We ran r²SCANh on fluorite-type LaH2 (space group Fm-3m) and found that its cell length a is 5.666 angstrom. When LaH2 (Fm-3m) is measured, a = 5.663 Å (cubic, 0 K).

When wurtzite BeO (space group P63mc) is calculated with rVV10, the polycrystalline shear modulus G is 155 GPa, the isotropic modulus of elasticity E is 374 GPa, the aggregate Poisson's ratio is 0.203, the elastic constant C11 is 432 GPa, the elastic constant C12 is 116 GPa and the elastic constant C13 is 81.2 GPa. In the lab, it shows a shear modulus of 167 GPa (wurtzite), a Young's modulus of 380 GPa (ceramic, 298 K), a Poisson's ratio of 0.26 (ceramic), a C11 of 470 GPa (bromellite), a C12 of 125 GPa (from X-ray data) and a C13 of 88.5 GPa (hexagonal).

We ran DFT (r2SCAN) on Rh3Ti (space group Pm-3m) and found that its atomization energy per atom is 5.92 eV atom⁻¹.

When In2SrAs2 (space group P63/mmc) is calculated with vdW-DF-cx, the cell length a is 4.240 angstrom and the lattice parameter c is 18.018 angstrom. As measured, it has a = 4.222, c = 18.11 Å (hexagonal EuIn2P2 type, single crystal, 200 K, single-crystal X-ray diffraction).

We ran AM05 on B2 ruthenium monoaluminide and found that its cell length a is 2.974 angstrom. Experiment gives RuAl (Pm-3m) a = 2.992 Å (quoted from Fleischer et al.).

We ran DD-RSH-CAM with spin-orbit coupling on Sn2ZnNa2S6 (space group Fdd2) (on the r2SCAN+rVV10 structure) and found that its calculated electronic band gap is 3.7 eV. In the lab, Sn2ZnNa2S6 (Fdd2) shows a band gap of 2.71 eV (orthorhombic).

When Ba2GdInSe5 (space group Cmc21) is calculated with r²SCAN0 (remark: in its own antiferromagnetic order), the net magnetization is 0.0 μB/atom.

When hexagonal InSc3 is calculated with DFT (r2SCAN), the formation energy per atom is -0.4 eV atom⁻¹.

We ran HSE06, changed by as much as spin-orbit coupling changes the semilocal one on aluminium antimonide (on the r2SCAN+rVV10 structure) and found that its calculated electronic band gap is 1.6 eV. When it is measured, the band gap is 1.63 eV (300 K, bulk).

When M-type hexaferrite PbFe12O19 is calculated with revPBE, the net magnetization is 0.6 μB/atom. In experiments on PbFe12O19 (P63/mmc), the saturation moment per atom is 0.613 μB (M-type hexagonal ferrite, per formula unit, at 0 K).

We ran BLYP on BaSn2S5 (space group Pccn) and found that its formation energy per atom is -0.8 eV atom⁻¹.

When CdEr2S4 spinel is calculated with rVV10, the formation energy per atom is -1.7 eV atom⁻¹.

When rock salt lithium iodide is calculated with rev-vdW-DF2, the B_0 is 22 GPa. As measured, LiI (Fm-3m) has a bulk modulus of 17.26 GPa (NaCl structure, ultrasonic).

We ran vdW-DF2 on dipotassium magnesium dicarbonate (space group R-3m) and found that its calculated electronic band gap is 4.0 eV.

When yttrium barium cuprate (space group Pmmm) is calculated with BEEF-vdW, the B_0 is 102 GPa. In experiments on it, the bulk modulus is 114.8 GPa (single crystal, high-pressure X-ray diffraction).

When antiferroelectric orthorhombic sodium metaniobate (space group Pbcm) (on the r2SCAN structure) is calculated with evGW0, the calculated E_g^dir is 4.43 eV. Measurements on NaNbO3 (Pbcm) find a smallest direct gap of 4.45 eV (295 K, spectroscopic ellipsometry).